Computed values

Ba2SrMgSe4 (P2/m) / DFT-r2SCAN / reciprocal of the direction-averaged inverse hole effective mass: 0.478 m0
Au (Im-3m) / r2SCAN-L / volume: 18.1 Å3/atom; vs experiment: Au (Fm-3m): volume 16.96 Å³/atom (diffraction)